rhombohedral NaScSe2 (space group R-3m); r²SCAN; density: 4.10 g/cm³; energy above competing phases: -138 meV/atom
WO2 (space group R3m); PBE; density: 8.60 g/cm³; energy above competing phases: 40 meV/atom; cohesive energy: 6.80 eV/atom [observed: WO2 (P21/c): cohesive energy 6.63 eV per atom (atomization enthalpy at 298 K, from measured heats, thermochemical cycle); WO2 (monoclinic, P21/c): density 10.82 g/cm³ (X-ray density)]
monoclinic YWO4Cl (space group C2/m); HSE06; calculated least direct gap: 4.90 eV
monoclinic La3BiSe3 (space group C2); r2SCAN+rVV10; calculated band gap: 0.52 eV
monoclinic Ca2ZnGe (space group P2_1/m); r2SCAN, harmonic; lowest optical phonon at Γ (negative if imaginary) by r2SCAN: 77 cm⁻¹; highest phonon at Γ without the LO shift by r2SCAN: 210 cm⁻¹; lowest phonon among the waves that double the cell (negative if imaginary) by r2SCAN: 51 cm⁻¹; most imaginary phonon (negative, or 0 if there is none) by r2SCAN: 0 cm⁻¹; top of the phonon spectrum by r2SCAN: 220 cm⁻¹; mean phonon frequency by r2SCAN: 141 cm⁻¹
tetragonal ordered SrHf0.5Zr0.5O3 (space group I4/m); HSE06; calculated band gap: 5.46 eV
tetragonal Ni9Ga (space group P4/m); PBE; net magnetic moment: 0.41 μB per atom
cubic Ni7O8 (space group Fm-3m); HSE06; band gap by HSE06: 2.51 eV
orthorhombic YMgAl (space group Imma); r²SCAN; formation energy: -0.32 eV per atom
monoclinic lithium orthomolybdate (Li2MoO4) (space group C2/c); r²SCAN; volume: 10.0 Å³ per atom [observed: Li2MoO4 (R-3): volume 13.49 Å³/atom (150 K, diffraction)]
orthorhombic NaAgP2S6 (space group F222); HSE06; net magnetic moment: 0.00 μB per atom
orthorhombic BaMo2O4 (space group Cmcm); r2SCAN+U; formation energy: -2.21 eV per atom
monoclinic Sc3CNF2 (space group P2/m); r2SCAN+rVV10; shear modulus: 51 GPa; Young's modulus: 125 GPa
rhombohedral Sr8Ca2O9 (space group R-3m); r²SCAN; volume: 17.9 Å³ per atom
trigonal lithium metaaluminate (LiAlO2) (space group P3_121); r²SCAN; net magnetic moment: 0.00 μB per atom
double perovskite Ba2YSbO6; HSE06; calculated band gap: 5.73 eV
tetragonal ordered Mg0.5Cd0.5S (space group I-42d); PBEsol; density: 3.54 g/cm³
tetragonal MgInAlTe4 (space group I-4); HSE06; calculated band gap: 2.26 eV
trigonal Li2EuO2 (space group P-3m1); PBE; density: 5.58 g/cm³; energy above competing phases: 78 meV/atom; cohesive energy: 4.42 eV/atom; states at Fermi level: 0.24 per eV per atom
orthorhombic barium cerium oxide (space group Pnma); r²SCAN; density: 6.61 g/cm³; energy above competing phases: 98 meV/atom; cohesive energy: 6.24 eV/atom [observed: density 6.355 g/cm³ (perovskite type, X-ray cell volume)]
monoclinic NaB2F7 (space group C2); r²SCAN; calculated band gap: 9.22 eV
trigonal K2Sm3H3S4 (space group P-3m1); HSE06 (remark: 4f levels left out); calculated band gap: 2.08 eV
hexagonal DyPt2Al (space group P6_3/mmc); r²SCAN; volume: 18.5 Å³ per atom
LaAlSi (space group I41md); r²SCAN; formation energy: -0.74 eV per atom
tetragonal Cs2Tl3I6Br (space group P4mm); r2SCAN+rVV10; formation energy: -0.98 eV per atom
tetragonal CePtAl4Si2 (space group P4/mmm); r²SCAN; density: 5.72 g/cm³; energy above competing phases: -34 meV/atom; cohesive energy: 4.86 eV/atom; states at Fermi level: 0.37 per eV per atom
tetragonal NbCo3Rh4 (space group P4/mmm); r²SCAN; formation energy: -0.18 eV per atom
Cs2NiI6 (space group Fm-3m); HSE06; calculated band gap: 0.44 eV
elpasolite cesium sodium lanthanum bromide (space group Fm-3m); HSEsol; calculated band gap: 5.48 eV
LiSi2BO6 (space group I-4); r²SCAN; electronic permittivity by r2SCAN: 2.53
trigonal EuAlTeO6 (space group P312); r²SCAN; density: 6.06 g/cm³; energy above competing phases: -6 meV/atom; cohesive energy: 5.18 eV/atom
rhombohedral Ge4P3H7 (space group R3); r²SCAN; volume: 18.2 Å³ per atom